DFT results

| formula | space group | system | theory | remark | result | measured |
|---|---|---|---|---|---|---|
| Sn3GeSe8 | P-3m1 | ultrathin sheet, 1 layer | DFT (LDA) | - | hole mass (harmonic mean over directions) 0.320 m_e | - |
| HfZr | R-3m | - | DFT (PBE) | - | bulk modulus 103 GPa | - |
| ReAg2Cl6 | R-3 | ultrathin sheet, 2 layers | rev-vdW-DF2 | - | electron affinity 5.7 eV | - |
| MgSiO3 | C2/m | - | SevenNet-0 (machine-learned potential) | - | volume 10 Å³/atom | MgSiO3 (Pbca): volume = 10.43 Å³/atom (diffraction) |
| VSiC2 | P3m1 | B_Si defect (site 2 of 2), 1 in 8 | DFT (LDA) | doubtful: the average over energy may be far from the value at the Fermi level itself, and can even change the other way | density of states within about 0.4 eV of the Fermi level 0.438 states/eV per atom | - |
| rock-salt HfN | Fm-3m | - | DFT (PBEsol) | - | lattice constant a 4.502 Å; density 14.02 g/cm³; mean distance to the nearest neighbour 2.251 Å; shortest distance between two atoms 2.251 Å | a = 4.52 Å (fcc), density = 13.8 g/cm³ (NaCl type, X-ray density) |
| Ag2TaSbO6 | R-3 | - | MACE-MPA-0 (machine-learned potential) | - | energy of formation -1.6 eV/atom | - |
| Ga4TeSe3 | Cm | ultrathin sheet, 2 layers | PBE+D3(BJ) | - | electron affinity 3.9 eV | - |
| AlIn3Ga2As6 | P1 | - | DFT (PBEsol) | - | volume 25 Å³/atom | - |
| Sb2Se3 | Pnma | ultrathin sheet, 1 layer | PBE0@PBE | - | electron affinity 3.8 eV | Sb2Se3 (Pnma): electron affinity = 4.15 eV |
| HfS3 | P21/m | Sc substituting for Hf, under +1.5% of biaxial strain in the (001) plane, 1 in 8 | PBE+D3(BJ) | doubtful | net spin moment of the cell 0.312 μB; largest spin moment on one atom 0.025 μB | - |
| trirutile Fe2TeO6(0 0 1) | - | 4.5 Å film | PET-OMat-S (machine-learned potential) | not the ground state | surface energy 1.5 J/m2 | - |
| C | Fd-3m | (111) surface, 16.5 Å film, hydrogen-capped | r2SCAN+rVV10 | - | calculated smallest direct gap 2.941 eV | bulk C (Fd-3m): smallest direct gap = 7.3 eV (ultraviolet reflectance with Kramers-Kronig analysis) |
| Ru2Si(1 0 0) | Pnma | 10.5 Å film | DFT (r2SCAN) | - | mean distance to the nearest neighbour 2.440 Å; distance between the film's outermost nuclei 9.628 Å; shortest distance between two atoms 2.364 Å | - |
| Li | - | (110)-oriented film, about 7 Å thick, with Ag for the outermost Li | DFT (r2SCAN) | - | density of states within about 0.2 eV of the Fermi level 0.321 states/eV per atom | - |
| Sn5Ge4Si | Cm | Sb_Sn defect (site 3 of 5), 1 in 15 | DFT (r2SCAN) | - | substitution energy 0.3 eV | - |
| Cs2SrPbF6 | Fm-3m | - | r2SCAN+rVV10 | - | calculated band gap 5.3 eV | - |
| InGa3Se4 | P21/m | sheet, 2 layers | HSE06@PBE | - | electron affinity 3.9 eV | - |
| AgCu5Sn2 | Amm2 | - | DFT (PBEsol) | - | density of states within about 0.4 eV of the Fermi level 0.260 states/eV per atom | - |
| BiSbTe2Se | R3m | - | DFT (LDA) | - | volume 30 Å³/atom | - |
| In3Al2GaN6 | P31m | - | AM05 | doubtful: it includes the strain energy of another functional's geometry | energy of mixing from InGaN2 and InAlN2 in the P3m1 structure -1.337 meV/atom | - |
| Ta6CN2 | P312 | - | DFT (PBE) | - | volume 14 Å³/atom | - |
| ZnCdTe2 | P-4m2 | - | DFT (LDA) | - | volume 30 Å³/atom | - |
| MoSTe | P-3m1 | Mo_Te^0 defect, under +3% of biaxial strain in the (0001) plane (on the ordered crystal's own axes), 24-atom cell | rev-vdW-DF2 | - | mean outward shift of the defect site's first shell of neighbours -0.078 Å; largest shift of a host atom 0.095 Å | - |
| ZrSiN2F2 | - | (010)-oriented film, about 7 Å thick (on the ordered crystal's own axes) | HSE06@PBE | - | calculated band gap 4.1 eV | - |
| In2GaAl3N6 | P3m1 | C substituting for N (site 4 of 6), 1 in 18 | r2SCAN+D3(BJ)-ATM | - | net spin moment of the cell 1 μB; largest spin moment on one atom 0.399 μB | - |
| wolframite-type ScTaO4(0 1 0) | - | 5.7 Å film | DFT (PBEsol) | - | electron affinity 3.2 eV | - |
| NbSSe | R3m | ultrathin sheet, 3 layers | PBE+D3(BJ) | - | cleavage energy 0.6 J/m2 | - |
| HfO2(1 0 0) | P4_2/nmc | 3.6 Å film | HSE06@PBE | - | ionization energy 7.3 eV | - |
| ScAlN2 | P3m1 | - | B3LYP | - | calculated widest gap near the Fermi level 5.011 eV; calculated gap between filled and empty levels 5.011 eV | - |
| GeSi2N4 | Cc | - | DFT (PBE) | - | lattice constant a 6.601 Å; lattice constant b 9.420 Å; lattice constant c 5.740 Å | - |
| SnGe7Si4 | P3m1 | Sb_Si defect (site 4 of 4), 1 in 12 | DFT (PBEsol) | - | lattice constant a 4.045 Å; lattice constant c 19.72 Å; mean distance from the doped site to its 4 nearest neighbours 2.653 Å; change in volume per atom 2.190 % | - |